Crystal; Symmetry; Functional; Remark; Result; experiment
VCo; Pm-3m; DFT-r2SCAN; -; "maximum local moment m_max 1.56 Bohr magnetons; magnetization 0.95 T; magnitude of the spin polarisation P at the Fermi energy 64 %; energy gain of the FM state over the most stable alternative spin configuration 78 meV per magnetic atom"; -
MgVO2; Fd-3m; r2SCAN+U; -; "maximum local moment m_max 2.19 Bohr magnetons; magnetization 0.00 T; energy gain of the FM state over the most stable alternative spin configuration -241 meV per magnetic atom"; -
Cr3GeB4; P-6m2; DFT-r2SCAN; -; "maximum local moment m_max 1.83 Bohr magnetons; magnetization 0.00 T; magnitude of the spin polarisation P at the Fermi energy 0.00 %"; -
BaSbSc; P4/nmm, No. 129; r2SCAN+rVV10; -; "maximum local moment m_max 0.78 Bohr magnetons; magnetization 0.23 T; magnitude of the spin polarisation P at the Fermi energy 64 %; energy gain of the FM state over the most stable alternative spin configuration 11 meV per magnetic atom"; -
ZnNiGe2O6; R3; r2SCAN+U; -; "maximum local moment m_max 1.70 Bohr magnetons; magnetization 0.00 T; energy gain of the FM state over the most stable alternative spin configuration -2 meV per magnetic atom"; -
ScSe₂Zr; P6̄m2, No. 187; DFT-PBEsol; -; "maximum local moment m_max 0.29 Bohr magnetons; magnetization 0.00 T; magnitude of the spin polarisation P at the Fermi energy 0.00 %; energy gain of the FM state over the most stable alternative spin configuration -5 meV per magnetic atom"; -
Al₄Ge₂Mn₃; Immm, No. 71; DFT-r2SCAN; -; "maximum local moment m_max 2.96 Bohr magnetons; magnetization 0.00 T; magnitude of the spin polarisation P at the Fermi energy 0.00 %; energy gain of the FM state over the most stable alternative spin configuration -138 meV per magnetic atom"; -
CrFe₈Sb₈Ta₇; F4̄3m, No. 216; DFT-r2SCAN; -; "maximum local moment m_max 2.93 Bohr magnetons; magnetization 0.03 T; magnitude of the spin polarisation P at the Fermi energy 100 %; energy gain of the FM state over the most stable alternative spin configuration 5 meV per magnetic atom"; -
Co₂FeMn; Fm3̄m, No. 225; DFT-r2SCAN; -; "maximum local moment m_max 3.14 Bohr magnetons; magnetization 2.31 T; magnitude of the spin polarisation P at the Fermi energy 28 %; energy gain of the FM state over the most stable alternative spin configuration 258 meV per magnetic atom"; -
As₄LiMn₁₀Te₄; P4̄2m, No. 111; DFT-r2SCAN; the magnetic order is undecided; "maximum local moment m_max 4.11 Bohr magnetons; magnetization 0.03 T; energy gain of the FM state over the most stable alternative spin configuration -342 meV per magnetic atom"; -
Ni2FeO4; Imma; DFT-r2SCAN; -; "maximum local moment m_max 3.77 Bohr magnetons; magnetization 0.67 T; magnitude of the spin polarisation P at the Fermi energy 100 %; energy gain of the FM state over the most stable alternative spin configuration -194 meV per magnetic atom"; -
Li4Ag3Fe2Cr3O16; Cm; r2SCAN+U; the magnetic order is undecided; "maximum local moment m_max 3.83 Bohr magnetons; magnetization 0.04 T; energy gain of the FM state over the most stable alternative spin configuration -168.2 meV per magnetic atom"; -
Pt₃Ti₅; P6₃/mcm, No. 193; DFT-r2SCAN; -; "maximum local moment m_max 0.24 Bohr magnetons; magnetization 0.00 T; magnitude of the spin polarisation P at the Fermi energy 0.00 %; energy gain of the FM state over the most stable alternative spin configuration -4 meV per magnetic atom"; -
Al₄F₁₈MgNiTl₂; P1̄, No. 2; DFT-r2SCAN; the magnetic order is undecided; "maximum local moment m_max 1.73 Bohr magnetons; magnetization 0.07 T; energy gain of the FM state over the most stable alternative spin configuration 0.0 meV per magnetic atom"; -
Ag₄Ni₃O₈; C2/m, No. 12; r2SCAN+U; -; "maximum local moment m_max 1.05 Bohr magnetons; magnetization 0.00 T; magnitude of the spin polarisation P at the Fermi energy 81 %; energy gain of the FM state over the most stable alternative spin configuration 33 meV per magnetic atom"; -
CuFeGdNi; R3m, No. 160; DFT-r2SCAN; the magnetic order is undecided; "maximum local moment m_max 7.34 Bohr magnetons; magnetization 0.86 T; magnitude of the spin polarisation P at the Fermi energy 47 %; energy gain of the FM state over the most stable alternative spin configuration -55 meV per magnetic atom"; -
Co2P; Pnma; DFT-r2SCAN; -; "maximum local moment m_max 1.23 Bohr magnetons; magnetization 0.00 T; magnitude of the spin polarisation P at the Fermi energy 0.00 %; energy gain of the FM state over the most stable alternative spin configuration -29 meV per magnetic atom"; -
Fe₃Gd₂Ni₇; Cmmm, No. 65; DFT-r2SCAN; -; "maximum local moment m_max 7.20 Bohr magnetons; magnetization 0.22 T; magnitude of the spin polarisation P at the Fermi energy 65 %; energy gain of the FM state over the most stable alternative spin configuration -41 meV per magnetic atom"; -
wurtzite MnO; P63mc; DFT-r2SCAN; -; "maximum local moment m_max 3.88 Bohr magnetons; magnetization 0.00 T; energy gain of the FM state over the most stable alternative spin configuration -225 meV per magnetic atom"; MnO (rhombohedrally distorted rocksalt, antiferromagnetic, Fm-3m): ordered moment = 4.55 μB (for Mn, 7.7 K, neutron powder diffraction)
Fe₃Y; R3̄m, No. 166; DFT-r2SCAN; -; "maximum local moment m_max 2.69 Bohr magnetons; magnetization 1.20 T; magnitude of the spin polarisation P at the Fermi energy 47 %; energy gain of the FM state over the most stable alternative spin configuration 92 meV per magnetic atom"; ordered moment = 1.77 μB (polycrystal, for Fe, 2 K, mean over Fe sites), net moment = 1.22 μB/atom (at a low temperature)
InMoO₃; R3̄, No. 148; DFT-HSE06; -; "maximum local moment m_max 1.66 Bohr magnetons; magnetization 0.00 T"; -
CoMn₃N₄; I4/mmm, No. 139; DFT-r2SCAN; -; "maximum local moment m_max 3.16 Bohr magnetons; magnetization 0.00 T; magnitude of the spin polarisation P at the Fermi energy 0.00 %; energy gain of the FM state over the most stable alternative spin configuration -87.1 meV per magnetic atom"; -
NpWO6; P4/nmm; r2SCAN+U; the magnetic order is undecided; "maximum local moment m_max 0.77 Bohr magnetons; magnetization 0.00 T; energy gain of the FM state over the most stable alternative spin configuration 0.0 meV per magnetic atom"; -
HfSc; P4/nmm, No. 129; r2SCAN+D4; the magnetic order is undecided; "maximum local moment m_max 0.17 Bohr magnetons; magnetization 0.00 T; magnitude of the spin polarisation P at the Fermi energy 0.00 %; energy gain of the FM state over the most stable alternative spin configuration -3 meV per magnetic atom"; -
NbO₈V₃; Cm, No. 8; r2SCAN+U; -; "maximum local moment m_max 1.38 Bohr magnetons; magnetization 0.00 T; energy gain of the FM state over the most stable alternative spin configuration -2 meV per magnetic atom"; -
Cu₁₀Mn₂S₇; Cc, No. 9; DFT-r2SCAN; -; "maximum local moment m_max 4.11 Bohr magnetons; magnetization 0.00 T; energy gain of the FM state over the most stable alternative spin configuration -141 meV per magnetic atom"; -
Nb₄O₅V; P4mm, No. 99; r2SCAN+U; the magnetic order is undecided; "maximum local moment m_max 1.79 Bohr magnetons; magnetization 0.00 T; magnitude of the spin polarisation P at the Fermi energy 0.00 %; energy gain of the FM state over the most stable alternative spin configuration -207 meV per magnetic atom"; -
CrMnO₆V; P4̄2₁m, No. 113; r2SCAN+U; -; "maximum local moment m_max 2.49 Bohr magnetons; magnetization 0.00 T; energy gain of the FM state over the most stable alternative spin configuration -9 meV per magnetic atom"; -
post-perovskite calcium iridate; -; DFT-r2SCAN; the magnetic order is undecided; "maximum local moment m_max 0.41 Bohr magnetons; magnetization 0.00 T; magnitude of the spin polarisation P at the Fermi energy 0.00 %; energy gain of the FM state over the most stable alternative spin configuration -2 meV per magnetic atom"; saturation moment per atom = 0.008 μB (polycrystal, 5 K, SQUID magnetometry)
AlFe₂NiTe₂; P6₃/mmc, No. 194; DFT-r2SCAN; -; "maximum local moment m_max 2.88 Bohr magnetons; magnetization 0.00 T; magnitude of the spin polarisation P at the Fermi energy 0.00 %; energy gain of the FM state over the most stable alternative spin configuration -36 meV per magnetic atom"; -
CoS₂Zn; P4̄m2, No. 115; r2SCAN+rVV10; -; "maximum local moment m_max 2.24 Bohr magnetons; magnetization 0.00 T; energy gain of the FM state over the most stable alternative spin configuration -139 meV per magnetic atom"; -
Ga₂K₃N₃; Cmcm, No. 63; DFT-r2SCAN; -; "maximum local moment m_max 0.38 Bohr magnetons; magnetization 0.00 T; magnitude of the spin polarisation P at the Fermi energy 0.00 %; energy gain of the FM state over the most stable alternative spin configuration -20 meV per magnetic atom"; -